{"formula": "body-centered tetragonal indium", "xc": "PET-OMAD-S (machine-learned potential)", "remark": "doubtful", "average volume per atom [Å^3/atom]": 25.6, "observed": "volume = 26.14 Å³/atom (diffraction)"}
{"formula": "ordered Ga0.5Al0.5P", "sg": "P3m1", "xc": "r2SCAN meta-GGA", "average volume per atom [Å^3/atom]": 20.6}